Simulation summary

According to HSE06, MgLa2FeO6 in C2/m has a maximum local spin moment of 1.962 Bohr magnetons.
At the PBEsol level, MnSe in P63mc (remark: not the ground state) shows a maximum local spin moment of 4.244 Bohr magnetons.
At the HSE06 level, CoCu3 in Pm-3m (spins up-up-down-down) shows a maximum local spin moment of 1.942 Bohr magnetons.
According to HSE06, CrPt2In in P4/mmm (-1.2% biaxial strain in the (001) plane) (remark: doubtful: the cells may be in different spin or electronic states, so their differences needn't come from the stated change) has a maximum local spin moment of 3.775 Bohr magnetons.
According to HSEsol, LuVPO in Pmma (-1% biaxial strain in the (100) plane) has a maximum local spin moment of 2.105 Bohr magnetons, a strain energy of 2.916 meV/atom and a half-trace of the in-plane stress tensor (compression negative) of -2.845 GPa.
At the BEEF-vdW level, TiVPtS6 in Cm (-2% biaxial strain in the (010) plane) shows a maximum local spin moment of 1.030 Bohr magnetons, a strain energy of 3.861 meV/atom and a half-trace of the in-plane stress tensor (compression negative) of -1.399 GPa.
At the r2SCAN level, copper(II) molybdate-III in P-1 shows a maximum local spin moment of 0.666 Bohr magnetons.
At the PBEsol+SOC level, cubic perovskite strontium ferrate(IV) (spins parallel) shows a maximum local spin moment of 2.659 Bohr magnetons and a magnitude of the largest atomic orbital magnetic moment of 0.021 Bohr magnetons. When SrFeO3 (cubic perovskite, Pm-3m) is measured, the ordered moment is 2.7 μB (for Fe, spiral order, near-stoichiometric oxygen).
According to HSE06, Mn2N in Pnnm has a maximum local spin moment of 3.262 Bohr magnetons. When Mn2N (orthorhombic, Pbcn) is measured, the ordered moment is 1.6 μB (for Mn, 120 K).
According to TPSS, perovskite ferrous titanate in Pnma (remark: not the ground state) has a maximum local spin moment of 3.577 Bohr magnetons. Measurements on FeTiO3 (R-3) find an ordered moment of 4 μB (for Fe, approximate, neutron diffraction).
According to r²SCAN+rVV10, KMnCl3 in Pm-3m (-2% biaxial strain in the (111) plane) has a maximum local spin moment of 4.439 Bohr magnetons, a strain energy of 4.268 meV/atom and a half-trace of the in-plane stress tensor (compression negative) of -1.431 GPa. Measurements on unstrained KMnCl3 (α, Pnma) find an ordered moment of 4.6 μB (for Mn).
According to HSE03, cubic PuAl3 (remark: doubtful: the result may have an error that comes from the set-up or the analysis) has a maximum local spin moment of 5.051 Bohr magnetons.
According to r²SCAN+rVV10, BiCrCl6 in C2 (spins 120° spiral) has a maximum local spin moment of 2.686 Bohr magnetons and a relative energy (ferromagnetic start = 0) of -1.596 meV per Cr atom.
According to PBEsol+U, a two-dimensional crystal of plutonium tribromide has a maximum local spin moment of 5.106 Bohr magnetons.
According to r2SCAN, CrIBr2 in C2 (spins alternating (100) planes) has a maximum local spin moment of 2.973 Bohr magnetons.
At the PBEsol level, Hf2MnSe3S3 in Cm shows a maximum local spin moment of 2.982 Bohr magnetons.
At the LDA level, Na2FeSnS4 in Fmm2 shows a maximum local spin moment of 3.029 Bohr magnetons.
According to HSE06, nickel(II) tungstate in P2/c (spins 90° spiral) has a maximum local spin moment of 1.696 Bohr magnetons and a total energy relative to the ferromagnetically initialised calculation of -1.780 meV per Ni atom. As measured, NiWO4 (P2/c) has an ordered moment of 2.25 μB (for Ni, by neutron diffraction, on a single crystal).
At the HSE06 level, Mn2RhSe4 in C2/m (spins parallel) shows a maximum local spin moment of 4.067 Bohr magnetons.
At the LMBJ level, Ca2OsBiO6 in R-3 (-3% biaxial strain in the (0001) plane, other dimensions held) shows a maximum local spin moment of 2.424 Bohr magnetons.
At the OFR2 level, SnV2S6 in C2/m (spins alternating (010) planes) shows a maximum local spin moment of 0.717 Bohr magnetons.
According to r2SCAN, C12H36Cl12O6S6Tc3 in P-1 (at 3 GPa) has a maximum local spin moment of 2.184 Bohr magnetons.
At the HSE12s level, ZnAg2Mn2O6 in R-3 shows a maximum local spin moment of 3.190 Bohr magnetons.
According to PBEsol+U, Ag2MnSeO6 in R3 (spins 120° spiral) has a maximum local spin moment of 2.604 Bohr magnetons and an E − E(FM start) of 2.026 meV per Mn atom.